[DFT (LDA)] CuGa₅Se₈ (space group P4̄2m, no. 111): computed band gap = 0.4 eV
[DFT-PBEsol] SnGeSeS3 (space group P1), -1.5% uniaxial strain along [001] (remark: doubtful): hole mass (harmonic mean over directions) = 0.516 m_e
[PBE+D3] demicheleite-(Br) (BiSBr) (space group Pnma), +2.4% uniaxial strain along [010]: computed smallest direct gap = 1.937 eV [experiment: BiSBr (Pnma): smallest direct gap = 1.97 eV (nanostructure, diffuse reflectance)]
[MACE-MPA-0 (machine-learned potential)] VMoN₂ (space group R3̄m, no. 166): formation energy = -0.6 eV per atom
[revPBE] Sr₂ZrSnO₆ (space group P4/mmm, no. 123): computed smallest direct gap = 2.791 eV
[MACE-MPA-0 (machine-learned potential)] B1 indium nitride, on the lattice of ScN: shear modulus (Hill average) = 139.1 GPa, Young's modulus (Hill average) = 364.7 GPa, elastic constant C11 = 524.7 GPa, elastic constant C12 = 219.0 GPa, elastic constant C44 = 130.6 GPa, Poisson's ratio (Hill average) = 0.311
[r²SCAN+SOC] Li₇TaO₆ (space group R3, no. 146): computed smallest direct gap = 5.164 eV
[MACE-MPA-0 (machine-learned potential)] Cu₂CoMnO₄ (space group I4̄m2, no. 119), +1% biaxial strain in the (001) plane (remark: doubtful: it relaxed to a cell whose proportions differ from the given one's by over 8%): energy relative to the unstrained cell = 1.629 meV/atom, mean in-plane stress, positive in tension = 2.530 GPa